Computed values

C4H10N2O2 [Pnma, orthorhombic], +1.6% biaxial (100) strain at constant perpendicular cell length / revPBE0 / calculated smallest direct gap: 6.938 eV
VCrPt6 [P4/mmm, tetragonal], +1.5% equibiaxial strain in (001) / PBEsol (remark: doubtful) / energy relative to the unstrained cell: 7.197 meV/atom
HfZrPdS6 [P1, triclinic], -1% equibiaxial strain in (010) / HLE16 (remark: doubtful) / hole mass (harmonic mean over directions): 1.492 m_e
Cu2ZnGeTe4 [Ama2, orthorhombic] / SevenNet-l3i5 (machine-learned potential) / volume: 28.3 Å³/atom
ordered RbO2I0.25Cl0.75 [Imm2, orthorhombic], uniaxially strained by -2% along [010] / PBEsol / hole mass (harmonic mean over directions): 1.655 m_e / energy relative to the unstrained cell: 0.831 meV/atom / uniaxial stress, positive in tension: -0.524 GPa
TaAu5 [P4/mmm, tetragonal] / PBEsol / density of states within about 0.2 eV of the Fermi level: 0.456 states/eV per atom
PtPdSi2 [P2_1/m, monoclinic], -1% equibiaxial strain in (100) / optB88-vdW / density of states within about 0.2 eV of the Fermi level: 0.252 states/eV per atom / energy relative to the unstrained cell: 2.378 meV/atom / mean in-plane stress, positive in tension: -2.394 GPa
TiCo2Si6 [P-3m1], -3% biaxial strain in the (11-20) plane, other dimensions held / revTPSS / density of states within about 0.2 eV of the Fermi level: 0.341 states/eV per atom
Al5N3O3 [Pmm2] / r2SCAN (remark: doubtful) / hole mass (harmonic mean over directions): 2.470 m_e
Np [P4/nmm], +1.2% biaxial strain in the (001) plane / SOGGA11 / lowest optical phonon at the zone centre (negative if imaginary): 75.54 cm⁻¹
FeNi2Te4 [C2/m, monoclinic], +1% equibiaxial strain in (100) / AM05 / net magnetic moment: 0.11 μB/atom
K2NiF4-type barium orthostannate, external pressure of 3 GPa / PBEsol / volume: 15.8 Å³/atom; vs lab value: Ba2SnO4 (I4/mmm) at ambient pressure: volume 16.17 Å³/atom (diffraction)